Cu$_{5}$SnSi (P4/mmm), -3% uniaxial strain along [110]
functional: HSE06
theoretical energy band gap: 0.00 eV

C$_{6}$Br$_{4}$O$_{6}$Ru$_{2}$ (C2/m), +3.6% shear strain between [100] and [010]
functional: HSE06+D3
theoretical energy band gap: 3.55 eV

Mg$_{2}$VTaN$_{4}$ (P2/m)
functional: r²SCAN
theoretical energy band gap: 0.00 eV

GaS (R-3m), at 4 GPa
functional: r2SCANh
theoretical energy band gap: 2.09 eV
expt.: GaS (3-layer polytype, R-3m): band gap 2.55 eV (film, room-temperature photoluminescence)

Hf$_{2}$ZrSiO$_{8}$ (Cmm2)
functional: PBEsol
theoretical energy band gap: 2.59 eV

Mg3SiS2F6 (P-3m1)
functional: MS0
theoretical energy band gap: 4.60 eV

LaAuO$_{3}$ (Ama2)
functional: optB88-vdW
theoretical energy band gap: 1.65 eV

C$_{6}$H$_{10}$O$_{6}$ (C2), at 6 GPa
functional: rVV10
theoretical energy band gap: 3.71 eV